Computed values

| Formula | Symmetry | Case | lab value | Functional | Calculated minimum vertical band gap [eV] |
|---|---|---|---|---|---|
| SnGe₃S₄ | Pm | at the lattice parameters of SnGe₃Se₄ | Ge0.75Sn0.25S (Pnma): smallest direct gap = 1.43 eV (nanostructure, diffuse reflectance) | HSE03 | 1.812 |